* intermetallic PtCu₅(10-10) slab in P-3m1, No. 164, 6.8 Å film: r2SCAN near-Fermi-level density of states (DOS, window half-width ≈ 0.2 eV) 0.360 states/eV per atom
* GST-124 in R-3m, No. 166, Si replacing Sb, 1 in 8: PBEsol cell length a 4.191 angstrom, c 39.27 angstrom, average distance from the impurity site to the 6 nearest atoms 2.891 angstrom, relative variation of the volume per atom -1.424 %
* aluminium arsenide, slab cut parallel to the (10-10) plane, about 14 Å thick, with N for the outermost As: HSE06 theoretical E_gap 1.65 eV
* Y₂OTe₂(11-20) slab in P-6m2, No. 187, 4.0 Å film: r2SCAN ionization potential 4.38 eV
* pyrite-type CdSe2 in Pa-3, neutral Se vacancy, 24-atom cell: HSE06@PBE theoretical widest DOS gap near the Fermi level EF 1.397 eV, theoretical E_LUMO − E_HOMO 1.397 eV
* Pb2ZrTiO6 in Pmm2, neutral O interstitial, 30-atom cell, from the pure elements: PBE (remark: doubtful: it includes the strain energy of another functional's geometry) defect formation energy 1.11 eV
* Ga5As2Sb3 in Imm2: PBEsol cell volume per atom 26.1 Å^3/atom
* Fe₂SeTe in P-6m2, No. 187: PBE cell length a 4.000 angstrom, c 5.053 angstrom
* GaIn₄P₃As₂(11-20) slab in R3m, No. 160, 6.2 Å film: LAK (remark: doubtful: it includes the strain energy of another functional's geometry) surface formation energy 0.67 J m-2
* CuTiO2 in R-3m, (11-20) surface, 7.3 Å film: PBEsol vacuum work function 3.19 eV
* tungsten monophosphide in P6₃mc, No. 186: PBEsol ΔEf 0.07 eV/atom
* BiSbSe₂Te in C2/m, No. 12, 2D form, 2 layers: PBE+D3 ionization potential 5.06 eV
* Al5InP4As2 in Cm: PBE (remark: doubtful) electron effective mass m* 0.35 m_e
* titanium ruthenium iridium oxide TiRuIr₂O₈ in Cmm2, No. 35, neutral vacant Ir site (site 2 of 2), 24-atom cell, from the pure elements: PET-OMAD-S (machine-learned potential) defect formation energy 2.77 eV
* indium aluminum nitride InAlN₂ in P3m1, No. 156: PBE cell volume per atom 13.3 Å^3/atom
* rock-salt hafnium(III) nitride(001) slab in Fm-3m, No. 225, 11.3 Å film: WC (remark: doubtful: it includes the strain energy of another functional's geometry) surface formation energy 1.73 J m-2
* L10 FePt in P4/mmm: PBEsol cell length a 2.683 angstrom, c 3.721 angstrom, mass density 15.56 g/cm³, average nearest-neighbor distance ⟨dNN⟩ 2.657 angstrom, shortest interatomic distance 2.657 angstrom; vs measured: a = 2.722, c = 3.7 Å; FePt (tetraferroplatinum, P4/mmm): density 15.07 g/cm³
* chalcopyrite copper aluminium disulphide(110) slab, 3.8 Å film: PW91+U electron affinity 3.41 eV
* alpha-quartz GeO2 in P3221, (0001) surface, 9.5 Å film: HSEsol theoretical E_gap 5.45 eV; vs measured: bulk GeO2 (hexagonal, quartz type, P3121): band gap 6.6 eV
* intermetallic NiRhCuAl in Pmm2, No. 25: PBEsol near-Fermi-level density of states (DOS, window half-width ≈ 0.4 eV) 0.785 states/eV per atom, mixing energy relative to Ni₂CuAl and Rh₂CuAl in the Pmm2 structure 33.73 meV per atom
* LuScSi2O7 in C2, neutral O vacancy (site 1 of 4), 33-atom cell: HSE06 theoretical widest DOS gap near the Fermi level EF 4.236 eV, theoretical E_LUMO − E_HOMO 4.236 eV
* lanthanum yttrium tantalum oxide LaY₅Ta₂O₁₄ in C2/m, No. 12: MACE-MPA-0 (machine-learned potential) elastic Debye temperature θD 409.2 K
* Cs2Mg2Br2ClI3 in Pm: PBEsol average distance from Br to its 2 nearest neighbors 2.645 angstrom, average distance from Cl to its 2 nearest neighbors 2.468 angstrom
* rutile-type silicon(IV) oxide, neutral vacant O site, under +1.5% of biaxial strain in the (001) plane, 24-atom cell: PBEsol average outward breathing displacement of the defect's nearest neighbours -0.035 angstrom, largest displacement magnitude among host-lattice atoms 0.086 angstrom
* In2GaP2Sb in P3m1, neutral Sb-on-Ga antisite (next to 1 P and 3 Sb), 36-atom cell, from the pure elements: PBE (remark: doubtful: it includes the strain energy of another functional's geometry) defect formation energy 2.38 eV
* Cs2BrCl in R-3m, (11-20) surface, 10.0 Å film: HSE06@PBE theoretical E_gap 5.10 eV
* Cu₂SeTe in Pmm2, No. 25, neutral interstitial Se, 32-atom cell, from the pure elements: LDA (remark: doubtful: it includes the strain energy of another functional's geometry) defect formation energy 1.29 eV
* hcp metallic silver(0001) slab, 9.4 Å film: RPBE (remark: doubtful: it includes the strain energy of another functional's geometry) surface formation energy 0.60 J m-2; vs measured: Ag (Fm-3m): mean surface energy 1.14 J/m² (crystal-vapour)
* intermetallic LiRuGa₂, slab cut parallel to the (110) plane, about 11 Å thick: PBE cell length a 4.292 angstrom, length of lattice vector b 6.070 angstrom, average nearest-neighbor distance ⟨dNN⟩ 2.578 angstrom, thickness between the outermost atoms 8.965 angstrom
* magnesium zinc oxide MgZn₄O₅ in R3m, No. 160: PBE (remark: doubtful) static dielectric constant 9.6
* InGaPAs in I212121: r2SCAN cell volume per atom 24.1 Å^3/atom
* yttrium scandium nitride Y₂Sc₃N₅ in Immm, No. 71, C replacing N (site 1 of 3), 20% C: PBE cell length a 3.313 angstrom, length of lattice vector b 4.731 angstrom, c 16.79 angstrom, average distance from the impurity site to the 6 nearest atoms 2.411 angstrom, relative variation of the volume per atom 2.232 %